{"formula": "PbSnMo₂S₆", "sg": "#1", "xc": "r2SCAN+rVV10", "crystal density [g/cc]": 5.53, "energy relative to the most stable decomposition products [meV atom⁻¹]": 31, "atomisation energy per atom [eV atom⁻¹]": 4.51}
{"formula": "HfTi₃O₈", "sg": "#115", "xc": "HSE06", "formation energy per atom [eV atom⁻¹]": -3.29}
{"formula": "Ti₂AgAl", "sg": "#139", "xc": "PBEsol", "ω_log [meV]": 17.6, "London penetration depth λL in the clean limit [nm]": 50, "superconducting coherence length in the clean limit [nm]": 114, "spread of SC gap Δ(k) over the FS [%]": 57, "twice the first moment of the Eliashberg function α²F(ω) [meV²]": 264}
{"formula": "NiMn₂Cr₂Se₆", "sg": "#146", "xc": "r²SCAN", "net magnetization [Bohr magnetons per atom]": 0.36}
{"formula": "PbMgO₃", "sg": "#148", "xc": "HSE06", "computed band-gap energy [eV]": 2.40}
{"formula": "Mn2O3", "sg": "Cc", "case": "element: Mn", "xc": "PBEsol+U+V", "average U value from linear response theory [eV]": 7.66, "metal–ligand Hubbard ⟨V⟩ (LR) [eV]": 1.15, "d character of the VBM (PBEsol+U+V) [%]": 19}
{"formula": "LiCrTe₂", "sg": "#164", "xc": "r2SCAN+rVV10", "computed lowest direct bandgap [eV]": 0.90}
{"formula": "L10 CoNi", "sg": "#123", "xc": "r²SCAN", "crystal density [g/cc]": 9.19, "atomisation energy per atom [eV atom⁻¹]": 4.70, "D(EF) [per eV per atom]": 0.62}
{"formula": "Ra4Ba2Au3As3", "sg": "I4/mmm", "xc": "HSE06", "computed lowest direct bandgap [eV]": 1.20}
{"formula": "antimony(III) fluoride (SbF₃)", "sg": "#173", "xc": "r2SCAN+D3", "net magnetization [Bohr magnetons per atom]": 0.00}
{"formula": "Rb₂AgTaS₄", "sg": "#70", "experimental value": "volume 29.64 Å³/atom (diffraction)", "xc": "HSE06", "mean atomic volume [Å³/atom]": 31.2}
{"formula": "Ra₂PbTiO₆", "sg": "#225", "xc": "r2SCANh", "net magnetization [Bohr magnetons per atom]": 0.00}
{"formula": "(P₄)(NH₃)", "sg": "#8", "xc": "r2SCAN+D4", "mean atomic volume [Å³/atom]": 19.3}
{"formula": "NaCo₃O₆", "sg": "#8", "xc": "PBEsol", "mean atomic volume [Å³/atom]": 11.3}
{"formula": "RaTiO3", "sg": "R3m", "xc": "r²SCAN", "crystal density [g/cc]": 7.69, "energy relative to the most stable decomposition products [meV atom⁻¹]": -17, "atomisation energy per atom [eV atom⁻¹]": 6.22}
{"formula": "Na₂AgBiO₄", "sg": "#10", "xc": "r²SCAN", "formation energy per atom [eV atom⁻¹]": -1.17}
{"formula": "MgZr5", "sg": "R-3m", "xc": "r²SCAN", "mean atomic volume [Å³/atom]": 22.9}
{"formula": "CoNbO₄", "sg": "#12", "experimental value": "volume 11.76 Å³/atom (diffraction)", "xc": "r2SCAN+U", "mean atomic volume [Å³/atom]": 11.8}
{"formula": "CdFe(CO₃)₂", "sg": "#2", "xc": "r2SCAN+U", "maximum local magnetic moment [μB]": 3.49, "magnetization [T]": 0.00, "E(lowest non-FM order) − E(FM) [meV per magnetic atom]": -2}
{"formula": "CsHgBr₃", "sg": "#194", "xc": "r2SCAN+rVV10", "crystal density [g/cc]": 5.56, "atomisation energy per atom [eV atom⁻¹]": 2.37}
{"formula": "Na₂Tl₄(CO₃)₃", "sg": "#8", "xc": "r²SCAN", "mean atomic volume [Å³/atom]": 16.6}
{"formula": "RbCoO₂", "sg": "#64", "xc": "HSE06", "computed lowest direct bandgap [eV]": 1.28}
{"formula": "Ba₂TiVO₆", "sg": "#123", "xc": "r²SCAN", "net magnetization [Bohr magnetons per atom]": 0.00}
{"formula": "Eu₂(CN₂)F₂", "sg": "#164", "xc": "r2SCAN+U, with Eu²⁺ and U = 5 eV", "energy position of the first unoccupied 4f state from r²SCAN+U [eV]": 12.4, "top of the occupied 4f states (r2SCAN+U) [eV]": 1.7}
{"formula": "Ba2CrPuO6", "sg": "Fm-3m", "xc": "r2SCAN+U", "computed band-gap energy [eV]": 0.99}
{"formula": "Ti₂TaNb₃", "sg": "#123", "case": "no spin", "xc": "PBE", "bulk modulus B0 [GPa]": 148}
{"formula": "Cs2TcBr6", "sg": "Fm-3m", "xc": "r2SCAN+rVV10", "computed band-gap energy [eV]": 1.90}
{"formula": "strontium bromide (SrBr₂)", "sg": "#11", "xc": "r²SCAN", "net magnetization [Bohr magnetons per atom]": 0.00}
{"formula": "Cd3AsAt3", "sg": "P3m1", "xc": "r2SCAN+rVV10", "formation energy per atom [eV atom⁻¹]": -0.36}
{"formula": "MgRu2Sb", "sg": "Fm-3m", "xc": "r²SCAN", "formation energy per atom [eV atom⁻¹]": -0.23}
{"formula": "NaLiO", "sg": "#62", "xc": "r²SCAN", "crystal density [g/cc]": 2.61, "energy relative to the most stable decomposition products [meV atom⁻¹]": 39, "atomisation energy per atom [eV atom⁻¹]": 3.46}
{"formula": "potassium perrhenate (KReO₄)", "sg": "#88", "experimental value": "volume 16.92 Å³/atom (diffraction)", "xc": "r2SCAN+rVV10", "mean atomic volume [Å³/atom]": 16.3}